CsWO3(OH) (P21/c) by r²SCAN => volume 15.1 Å³ per atom
Zr2SiSb3 (P-4m2) by r²SCAN => volume 22.2 Å³ per atom
V4AlGeC2 (P-3m1) by r²SCAN => volume 11.8 Å³ per atom
MAB phase Mo2AlB2 by r²SCAN => volume 11.1 Å³ per atom
AcBiBr6 (P-6) by r2SCAN+rVV10 => volume 31.5 Å³ per atom
Zr5RuSn2 (I4/mcm) by r2SCAN+rVV10 => volume 21.7 Å³ per atom
Ti2GaC MAX phase (P63/mmc) by GGA-PBEsol => volume 13.3 Å³ per atom
NO2Cl (P-42_1m) by optB86b-vdW => volume 18.9 Å³ per atom
K2NbSbO6 (Fm-3m) by GGA-PBEsol => volume 12.6 Å³ per atom
AlPO4 (C222_1) by r2SCAN+D4 => volume 13.9 Å³ per atom [observed: AlPO4 (P3121): volume 12.89 Å³/atom (diffraction)]
TiCuP (Pnma) by r²SCAN => volume 13.0 Å³ per atom
MgZnSn2O6 (R3) by r²SCAN => volume 11.2 Å³ per atom
Au2TlPb2Sn (P-4m2) by GGA-PBEsol => volume 26.5 Å³ per atom
4Hb-TaS2 (P63/mmc) by vdW-DF3-opt2 => volume 18.8 Å³ per atom [observed: TaS2 (Fmm2): volume 35.06 Å³/atom (diffraction)]
NaAsTe2 (C2) by r2SCAN+rVV10 => volume 30.1 Å³ per atom
CsAuS (Cmcm) by r2SCAN+rVV10 => volume 32.2 Å³ per atom